When In2SnO2 (P3m1) is calculated with r²SCAN+rVV10, the atomic volume is 18.2 Å³/atom.
When Mg (Fm-3m) (no spin) is calculated with r²SCAN, the atomic volume is 22.7 Å³/atom. As measured, Mg (P63/mmc) has a volume of 23.24 Å³/atom (diffraction).
We ran PBEsol+DMFT at 600 K with a fixed double counting, paramagnetic on YMnC2 (Pnma) (double counting: fixed, bands: pbesol, kelvin: 600) and found that its DMFT spectral gap in the paramagnetic state is 0.0 eV, its DMFT mass renormalization is 1.72, its DMFT Sommerfeld coefficient Cel/T per formula unit is 9.6 mJ/(mol K²), its largest long-lived local moment along one axis in paramagnetic DMFT is 0.71 μ_B and its largest equal-time local moment ⟨m_z²⟩^(1/2) from dynamical mean-field theory (DMFT) is 2.06 μ_B.
We ran r²SCAN on KCd2MnO4(OH)4 (P-1) and found that its ρ_calc is 3.72 g/cm³, its energy above the convex hull of competing phases is 47 meV atom⁻¹ and its energy of cohesion is 3.67 eV per atom.
When ThFe (I41/amd) is calculated with r²SCAN, the E_f is 0.13 eV per atom.
When Bi3NiO6 (P-1) is calculated with r²SCAN+U+rVV10, the atomic volume is 14.8 Å³/atom.
When BaZnSnSe4 (Fdd2) is calculated with r²SCAN, the ρ_calc is 4.94 g/cm³. In the lab, BaZnSnSe4 (orthorhombic) shows a density of 5.081 g/cm³ (calculated from X-ray cell).
We ran r²SCAN on U2Co2Al (P4/mbm) and found that its bulk modulus B0 is 109 GPa.